LDA predicts that hexagonal-diamond germanium (-0.5% strain applied along the [11-20] axis) has a lowest optical phonon at the zone centre (negative if imaginary) of 52.77 cm⁻¹.

r2SCAN gives TiNb<sub>3</sub>Cu<sub>6</sub>Al<sub>2</sub> [P-3m1] a theoretical band gap of 0.00 eV.

AM05 predicts that HfNbAlC [P-3m1] (0% unlike-species pairs, P-3m1 ordering) has a density of states within about 0.4 eV of the Fermi level of 0.352 states/eV per atom.

r2SCAN predicts that W2Mo [Cmme] (+3.6% biaxial strain in the (001) plane) has a lattice constant a of 3.282 Å, a lattice constant b of 4.654 Å, a lattice constant c of 13.01 Å, a density of 15.49 g/cm³, a mean distance to the nearest neighbour of 2.717 Å and a shortest distance from W to its first shell of neighbours of 2.715 Å.

MACE-MPA-0 (machine-learned potential) gives Cs2La2Sb2O [Imm2] a lowest optical phonon at the zone centre (negative if imaginary) of -158.7 cm⁻¹.

SevenNet-l3i5 (machine-learned potential) gives chromium(III) telluride [R-3] (+1.2% strain applied along the [0001] axis) a volume of 25.5 Å³/atom. In experiments on unstrained Cr2Te3 (P-31c), the volume is 24.27 Å³/atom (diffraction).

PBE predicts that B1 sodium fluoride has a volume of 13.1 Å³/atom. In the lab, it shows a volume of 12.49 Å³/atom (341 K, diffraction).

LDA gives sodium niobate [Pna2<sub>1</sub>] (-1.5% isotropic strain within the (001) plane) a lattice constant a of 5.356 Å, a lattice constant b of 5.280 Å and a density of 4.897 g/cm³. Measurements on unstrained NaNbO3 (natroniobite) find a density of 4.4 g/cm³ (natural mineral, specific gravity).